Computed values

TaAs2 (tantalum diarsenide) (space group C2/m, no. 12)
functional: r2SCAN meta-GGA
volume: 18 Å³/atom

PdAu2Sn4 (space group R-3m, no. 166)
functional: r2SCAN meta-GGA
volume: 23 Å³/atom

Ca2Si3O8 (space group C2/m, no. 12), +0.5% biaxial strain parallel to (001)
functional: HSE06 hybrid DFT
volume: 10 Å³/atom

Ge2SnSi3C6 (space group P1, no. 1)
functional: HSEsol
volume: 12 Å³/atom

TaTiN (space group P4/nmm, no. 129)
functional: DFT (PBEsol)
volume: 12 Å³/atom

PtSi (platinum silicide) (space group P6_3/mmc, no. 194)
functional: LAK
volume: 16 Å³/atom
measured: PtSi (Pnma): volume = 14.95 Å³/atom (diffraction)

Ni2AgS4 (space group P2/m, no. 10)
functional: r2SCAN meta-GGA
volume: 17 Å³/atom

Ca4SnGeTe6 (space group C2/m)
functional: r2SCAN meta-GGA
volume: 32 Å³/atom

AgNaZnSiTe4 (space group I-4, no. 82)
functional: DFT (PBEsol)
volume: 31 Å³/atom

NbCo2Ag (space group Pm-3m, no. 221)
functional: r2SCAN meta-GGA
volume: 14 Å³/atom

UCo4In (space group F-43m, no. 216)
functional: PET-OMat-S (machine-learned potential)
volume: 14 Å³/atom

C6H2Cl2O4 (space group P2_1/c, no. 14), +2% biaxial strain parallel to (001)
functional: HSE06+D3
volume: 13 Å³/atom
measured: unstrained C6H2Cl2O4 (P21/c): volume = 12.31 Å³/atom (100 K, diffraction)

Cu3PSe4 (copper selenophosphate) (space group I-42m, no. 121)
functional: r2SCAN meta-GGA
volume: 20 Å³/atom
measured: Cu3PSe4 (Pmn21): volume = 20.39 Å³/atom (diffraction)

VZnGa (space group P63/mmc)
functional: PET-OMat-S (machine-learned potential)
volume: 15 Å³/atom

CdCuZn2O4 (space group P2/m, no. 10), pressure: 4 GPa
functional: PET-MAD-S 1.6 (machine-learned potential)
volume: 10 Å³/atom

SiCl3 (space group R-3)
functional: PET-MAD-S 1.6+D3(BJ) (machine-learned potential)
volume: 29 Å³/atom

Ni4Zn5 (space group I4/mmm, no. 139)
functional: r2SCAN meta-GGA
volume: 12 Å³/atom

SrLaGa8 (space group C2/m, no. 12), +1.5% biaxial strain parallel to (001)
functional: PET-MAD-S 1.6 (machine-learned potential)
volume: 21 Å³/atom

LiNi2 (space group Fd-3m, no. 227)
functional: DFT-LDA
volume: 11 Å³/atom

PtNi7 (space group P-6m2, no. 187)
functional: EAM (force field)
volume: 11 Å³/atom

chalcopyrite magnesium silicon phosphide
functional: r2SCAN meta-GGA
volume: 21 Å³/atom
measured: volume = 20.65 Å³/atom (diffraction)

Ruddlesden–Popper bilayer strontium ruthenate (space group I4/mmm, no. 139)
functional: DFT (PBEsol)
volume: 13 Å³/atom
measured: volume = 12.96 Å³/atom (diffraction)

Sn3CGe2 (space group P-4m2, no. 115), +1.5% strain applied along the [001] axis
functional: PET-OMAD-S (machine-learned potential)
volume: 24 Å³/atom

Cd2ZnSe2Te (space group I-4m2, no. 119)
functional: Stillinger-Weber (force field)
volume: 28 Å³/atom